* double perovskite Y2NiMnO6: PBE total magnetic moment per atom 0.00 μB per atom; vs measured: saturation moment per atom 0.485 μB (polycrystal, magnetisation at 5 K and 5 T)
* trigonal RuTcCl6 in P-31m, no. 162: r2SCAN+rVV10 total magnetic moment per atom 0.38 μB per atom
* KNaO in P63/mmc: r2SCAN total magnetic moment per atom 0.00 μB per atom
* orthorhombic GeTe in Pnma, no. 62: optB88-vdW total magnetic moment per atom 0.00 μB per atom
* orthorhombic CaPd2Si in Pnma, no. 62: r2SCAN total magnetic moment per atom 0.00 μB per atom
* rhombohedral RbBe2(BO3)F2 in R32, no. 155: HSE06 total magnetic moment per atom 0.00 μB per atom
* cubic CsK2YF6 in F-43m, no. 216: r2SCAN total magnetic moment per atom 0.00 μB per atom
* triclinic ordered K1.5Na0.5PtAs2 in P-1, no. 2: r2SCAN+rVV10 total magnetic moment per atom 0.00 μB per atom